| compound | space group | system | measured | functional | remark | result |
|---|---|---|---|---|---|---|
| monoclinic Ga₂Se₂Te | C2/m, monoclinic | - | - | DFT (PBEsol) | - | calculated bandgap energy 0.00 eV |
| rhombohedral SnCd₃SSe₃ | R3m, rhombohedral | at 1 GPa | - | SevenNet-l3i5 (machine-learned potential) | - | lowest zone-center optical phonon frequency (negative if imaginary) 40.11 cm^-1 |
| cubic W₃Te | Pm3̄n, cubic | - | - | MS-PBEl | - | volume per atom 16.8 Å³/atom |
| chalcopyrite copper aluminum sulfide | - | +3% biaxial strain parallel to (110) | unstrained CuAlS2 (I-42d): a = 5.323 Å; unstrained CuAlS2 (chalcopyrite, I-42d): density 3.47 g/cm³ | HSE06 hybrid DFT | - | lattice parameter along the a axis 5.367 Å; unit-cell parameter c 10.79 Å; crystallographic density Dx 3.309 g/cc; mean distance to the closest neighbouring atom 2.296 Å; minimum first-shell distance around Al 2.277 Å; longest Al–neighbour distance in the first coordination sphere 2.295 Å |
| WRuCoNi | Pmmm | +2% biaxial strain in the (001) plane | - | OFR2 | - | DOS near EF (about ±0.2 eV) 0.700 states/eV per atom; average Fermi velocity 3.012 10⁵ m/s; electron spin polarization in an energy window around EF -5.52 %; largest single-site spin moment (m_max) 0.830 Bohr magnetons |
| orthorhombic Pd₅PtGe₃ | Amm2, orthorhombic | - | - | AM05 | doubtful: it includes the strain energy of another functional's geometry | heat of formation -0.53 eV per atom |
| orthorhombic gallium orthovanadate (GaVO₄) | Cmcm, orthorhombic | - | - | PET-MAD-S 1.6+D3(BJ) (machine-learned potential) | - | lowest zone-center optical phonon frequency (negative if imaginary) 151.7 cm^-1 |
| monoclinic Na₄H₂O₂BrCl | Pm, monoclinic | - | - | CAM-B3LYP | - | lowest zone-center optical phonon frequency (negative if imaginary) 67.05 cm^-1 |
| trigonal beryllium sulphide (BeS) | P3̄m1, trigonal | -2% biaxial strain parallel to (0001) | - | SevenNet-0+D3(BJ) (machine-learned potential) | - | lowest zone-center optical phonon frequency (negative if imaginary) 166.9 cm^-1 |
| tetragonal AgAl₃P₂Se₂ | P4̄m2, tetragonal | - | - | DFT (PBEsol) | - | bulk modulus B0 73 GPa |
| trigonal Ge₃Si₂C | P3m1, trigonal | - | - | GFN1-xTB (tight binding) | - | elastic Debye temperature θD 263.0 K |
| monoclinic TlHI₂ | C2/c, monoclinic | - | - | TASK | - | electron band mass 0.54 m_e |
| tetragonal RuRh₃Al₄ | P4/mmm, tetragonal | - | - | HSE06 hybrid DFT | without LO-TO splitting | highest Γ-point phonon frequency 431 cm^-1 |
| tetragonal Zr₂NbPd | P4/mmm, tetragonal | - | - | HSE06 hybrid DFT | doubtful: it includes the strain energy of another functional's geometry | heat of formation -0.37 eV per atom |
| monoclinic CdZn₃SeS₂Te | Cm, monoclinic | - | - | Stillinger-Weber (force field) | - | bulk modulus B0 77 GPa |
| rhombohedral PbSnS₂ | R3̄m, rhombohedral | +1% biaxial strain parallel to (0001) | - | CHGNet 0.3.0 (machine-learned potential) | - | volume per atom 26.2 Å³/atom |
| monoclinic InBiSe | P2₁/m, monoclinic | - | - | DFT-LDA | doubtful | electron band mass 0.12 m_e |
| tetragonal Zr₂N₂S | I4/mmm, tetragonal | - | - | DFT (PBEsol) | - | calculated minimum direct band gap 1.029 eV |
| hexagonal SrPtZn | P6₃/mmc, hexagonal | - | - | SevenNet-l3i5 (machine-learned potential) | without LO-TO splitting | highest Γ-point phonon frequency 164 cm^-1 |
| SrCu2SiS4 | I-42m | - | - | DFT (PBEsol) | without LO-TO splitting | highest Γ-point phonon frequency 515 cm^-1 |
| orthorhombic AgInSn | Pmc2₁, orthorhombic | - | - | rev-vdW-DF2 | - | DOS near EF (about ±0.4 eV) 0.404 states/eV per atom |
| monoclinic Zn₂Ge₂P₃Sb | C2, monoclinic | - | - | DFT (PBEsol) | - | volume per atom 21.5 Å³/atom |
| Cu3NbS2Te2 | Cmm2 | - | - | PET-OMAD-S (machine-learned potential) | - | volume per atom 22.5 Å³/atom |
| tetragonal Ge₂W | I4/mmm, tetragonal | - | - | HSE06 hybrid DFT | - | calculated bandgap energy 0.00 eV |
| monoclinic CoPtAl₂ | P2₁, monoclinic | - | - | PBEsol+DMFT | - | largest long-lived d-shell local moment in the paramagnetic state 0.446 Bohr magnetons; highest instantaneous on-site magnetic moment of the d electrons 1.398 Bohr magnetons; quasi-particle mass in units of the bare band mass 1.612 |
| PbHgBr2I2 | C2/m | - | - | HSE06+D3(BJ) | without LO-TO splitting | highest Γ-point phonon frequency 129 cm^-1 |
| orthorhombic CuPt₃ | Pmmm, orthorhombic | - | - | HSE06 hybrid DFT | - | calculated bandgap energy 0.00 eV |
| rhombohedral BaSeSO₆ | R3, rhombohedral | - | - | HSE12s | - | calculated bandgap energy 5.79 eV |
| tetragonal MoRh₂Al₃ | P4/mmm, tetragonal | - | - | HSE06 hybrid DFT | - | bulk modulus B0 205 GPa |
| orthorhombic Ba₂SrO₃ | Immm, orthorhombic | - | - | mBEEF | - | electron band mass 0.54 m_e |
| CaBi2O6 | P-31m | +1% biaxial strain in the (0001) plane | - | r2SCAN meta-GGA | - | lowest zone-center optical phonon frequency (negative if imaginary) 74.91 cm^-1 |
| orthorhombic AuBi | Cmcm, orthorhombic | - | - | BEEF-vdW | without LO-TO splitting | highest Γ-point phonon frequency 131 cm^-1 |